## As1 Ga3 P1 Sb1 in Imm2, (100) surface, 4.0 Å thick
HSEsol results
electron affinity χ: 3.54 eV

## Al3 As3 Ga1 In2 P3 in Cm, (010) surface, 12.1 Å thick
DFT (PBEsol) results
electron affinity χ: 4.20 eV

## zinc-blende ZnS in F$\bar{4}$3m, (110) surface, 3.8 Å thick
DFT (PBE) results
electron affinity χ: 3.31 eV
observed: electron affinity = 3.8 eV ((110) face, photoemission ionisation energy minus band gap)

## Bi2 S3 Sb2 Se1 Te2, neutral sulfur vacancy defect (site 1 of 3) in a sheet, 20-atom host supercell
WC results
remark: doubtful
electron affinity χ: 4.52 eV

## Al1 As1 In1 P1 in R3m, (11$\bar{2}$0) surface, 12.2 Å thick
PBE+D3(BJ) results
electron affinity χ: 3.96 eV

## ordered Sn$_{0.5}$Ge$_{0.5}$O$_2$ in P2$_1$/c, (001) surface, 10.2 Å thick
DFT (PBEsol) results
electron affinity χ: 6.36 eV

## ordered PbS$_{0.5}$Se$_{0.5}$ in P4mm, (110) surface, 12.3 Å thick
DFT-LDA results
electron affinity χ: 3.78 eV

## F2 O1 Pb1 Sn1 in Pmmn, (100) surface, 15.9 Å thick
PBE+D3 results
electron affinity χ: 3.48 eV

## 2H-WSSe, sheet, layer number N = 1
PBE+D3(BJ) results
remark: doubtful
electron affinity χ: 3.24 eV

## Ag2 Ba1 Se4 Ti1 in I222, (001) surface, 8.4 Å thick
DFT-LDA results
electron affinity χ: 4.53 eV

## Mg1 O2 Sr1 in Pnma, (001) surface, 11.4 Å thick
r2SCAN meta-GGA results
electron affinity χ: 2.48 eV

## chalcopyrite CuBS$_2$, (110) surface, 3.6 Å thick
DFT-LDA results
electron affinity χ: 3.86 eV